formula  space group  case  theory  remark  calculated bandgap energy [eV]  experiment
In4Se3S  Cm  sheet, 1 layer  HSE06@PBE  -  2.44  -
2H-GaP  -  (10$\bar{1}$0) surface plane, 10.1 Å film  HSE06@PBE  -  2.17  GaP (P63mc): band gap = 2.19 eV (nanostructure, film, 10 K, photoluminescence excitation)
BaSrZr2O6  Fm-3m  -  PBE0@PBE  -  5.78  -
rhombohedral Br$_{3}$V  R$\bar{3}$  -  optB88-vdW  -  0.00  -
Al2GaAs3  Imm2  (010) surface, 12.2 Å film  SCAN  -  1.31  -
monoclinic Br$_{12}$Cs$_{3}$Pb$_{4}$Tl  Pm  -  r²SCAN  -  3.22  -
TlSe  P63/mmc  (10-10) surface, 13.5 Å film  PBE  -  0.00  bulk TlSe (tetragonal, I4/mcm): band gap = 0.73 eV (single crystal, indirect, optical absorption)
orthorhombic perovskite O$_{3}$SrZr  Pnma  -  PBEsol  -  3.66  -
tetragonal Ba$_{2}$H$_{6}$LiNa  I4/mmm  -  HSE06  -  3.02  -
tetragonal LuO$_{8}$Si$_{2}$Ta  I$\bar{4}$m2  -  HSE06@PBE  -  5.46  -
trigonal MoSSe  P$\bar{3}$m1  2D slab, 1 layer  PBE+D3(BJ)  -  1.68  MoSSe (Janus 1H monolayer, P3m1): optical gap = 1.75 eV (monolayer, 77 K, photoluminescence)
cubic OSZr  -  -  PBE  -  2.46  -
cubic NY  Fm$\bar{3}$m  (001) surface plane, 7.2 Å film  PBE  -  0.26  bulk NY (Fm-3m): band gap = 1.5 eV
hexagonal Fe$_{4}$HfZr  P$\bar{6}$m2  -  RPBE  -  0.00  -
rhombohedral AsSe$_{3}$Tl$_{3}$  R3m  -  HSE06@PBE  -  1.22  band gap = 1.3 eV
monoclinic Ge$_{5}$NbSiW$_{2}$  Cm  (010) surface plane, 9.3 Å film  r²SCAN  -  0.00  -
orthorhombic MgS$_{5}$Zn$_{4}$  Imm2  (100) surface plane, 5.7 Å film  HSE06@PBE  -  3.73  -
γ-P3N5  Imm2  -  WC  -  2.61  P3N5 (amorphous): optical gap = 5.1 eV (film, approximate value)
nisbite (NiSb$_{2}$)  -  (100) surface plane, 5.2 Å film  LDA  -  0.00  -
tetragonal BiKS$_{2}$  P4/mmm  (110) surface plane, 8.9 Å film  HSE03  doubtful: the step to a band edge, which was taken from another method's bands, may not hold here  0.00  bulk BiKS2 (R-3m): band gap = 1.55 eV (powder, diffuse reflectance)
rhombohedral N$_{2}$TiZr  R$\bar{3}$m  (10$\bar{1}$0) surface plane, 3.6 Å film  RPBE  -  0.00  -
211 MAX phase AlCZr$_{2}$  -  (11$\bar{2}$0) surface plane, 6.5 Å film  PBEsol  -  0.00  -
BN  F-43m  (110) surface, 5.1 Å film  HSE06  -  3.98  bulk BN (zincblende, F-43m): band gap = 6.4 eV (300 K)
cubic CsF$_{6}$GeRb  F$\bar{4}$3m  (110) surface plane, 12.7 Å film  HSE06@PBE  -  8.10  -
orthorhombic GeS  -  2D slab, 3 layers  HSE06  -  2.19  GeS (Pnma): band gap = 1.6 eV (nanostructure, 60 layers, absorption edge)
monoclinic CoNi$_{2}$PtSi$_{4}$  P2$_{1}$/m  (100) surface plane, 7.7 Å film  LDA  -  0.00  -
monoclinic AsIr$_{2}$S$_{2}$Sb  P2$_{1}$  (001) surface plane, 11.8 Å film  HSE06@PBE  -  1.01  -
CdSnS2  R3m  sheet, 3 layers  PBE0@PBE  -  2.05  -
trigonal Ag$_{2}$Au  P$\bar{3}$m1  -  r²SCAN  -  0.00  -
NbZn3  -  (111) film, about 9 Å thick, with Cd for the outermost Zn  LDA  -  0.00  -
rhombohedral MgZr  R$\bar{3}$m  (11$\bar{2}$0) surface plane, 9.1 Å film  optB88-vdW  -  0.00  -
trigonal Cd$_{2}$SeTe  P3m1  (11$\bar{2}$0) surface plane, 4.4 Å film  LDA  -  2.37  -